{"compound": "monoclinic Pb₂HgO₂Cl₂", "space_group": "C2/m, #12", "system": "2D sheet, 1 layer", "method": "HSE03", "electron affinity [eV]": 2.76}
{"compound": "tetragonal CaCu₂SiS₄", "space_group": "I4̄2m, #121", "method": "HSE06", "calculated widest gap near the Fermi level [eV]": 3.051, "calculated gap between filled and empty levels [eV]": 3.051}
{"compound": "trigonal Pt₂ZnGe₂", "space_group": "P3̄m1, #164", "method": "PET-OMAD-S (machine-learned potential)", "lowest optical phonon at the zone centre (negative if imaginary) [cm⁻¹]": 64.93}
{"compound": "orthorhombic MgSc₆Ir₅", "space_group": "Immm, #71", "system": "(001) surface, 13.7 Å film", "method": "r²SCAN", "surface energy [J/m²]": 1.85}
{"compound": "Nb5Ag", "space_group": "P2/m", "method": "optB88-vdW", "density of states within about 0.4 eV of the Fermi level [states/eV per atom]": 0.977}
{"compound": "Sn3Si5", "space_group": "I-42m", "system": "Sb substituting for Sn (site 2 of 2), 1 in 15", "method": "r²SCAN+SOC", "remark": "doubtful", "substitution energy [eV]": 0.84}
{"compound": "Ba2MgF6", "space_group": "P-3m1", "method": "vdW-DF2", "hole mass (harmonic mean over directions) [m_e]": 1.772}
{"compound": "monoclinic germanium(IV) sulfide", "space_group": "Pc, #7", "method": "HSE06", "calculated widest gap near the Fermi level [eV]": 3.561, "calculated gap between filled and empty levels [eV]": 3.561, "observed": "GeS2 (amorphous): optical gap = 3.15 eV"}
{"compound": "tetragonal Zr₂N₂O", "space_group": "I4/mmm, #139", "system": "neutral Zr interstitial, 25-atom cell", "method": "optPBE-vdW", "remark": "doubtful: the moment doesn't fit the electron count, so bands are partly filled on this k-mesh", "calculated widest gap near the Fermi level [eV]": 1.290, "calculated gap between filled and empty levels [eV]": 0.000}
{"compound": "monoclinic Zr₂MoO₆", "space_group": "C2/m, #12", "method": "PBEsol", "reflectance at 589 nm [%]": 20.60, "refractive index at 589 nm": 2.596, "extinction coefficient at 589 nm": 0.384, "refractive index at 193 nm": 2.381, "extinction coefficient at 193 nm": 1.001}
{"compound": "AuCuSn3", "space_group": "P-1", "system": "(110) surface, 7.6 Å film", "method": "HSEsol", "remark": "doubtful: it includes the strain energy of another functional's geometry", "surface energy [J/m²]": 0.61}
{"compound": "CrSeBr", "system": "Sb substituting for Se in a sheet, 1 in 12", "method": "r²SCAN", "remark": "doubtful", "electron affinity [eV]": 5.72}
{"compound": "SrLa4Ag5", "space_group": "P4/mmm", "method": "AM05", "density of states within about 0.2 eV of the Fermi level [states/eV per atom]": 1.008}
{"compound": "AgHg2BSe4", "space_group": "I-4", "system": "Sb substituting for Hg (site 1 of 2), 1 in 8", "method": "MACE-MPA-0 (machine-learned potential)", "substitution energy [eV]": 0.67}
{"compound": "tetragonal BaZnSe₂", "space_group": "P4₂/m, #84", "system": "Ga substituting for Zn, 1 in 8", "method": "r²SCAN", "substitution energy [eV]": 1.55}
{"compound": "La2Si2O7", "space_group": "C2/m", "method": "PBEsol", "volume [Å³ per atom]": 14.5, "observed": "La2Si2O7 (P-1): volume = 13.17 Å³/atom (diffraction)"}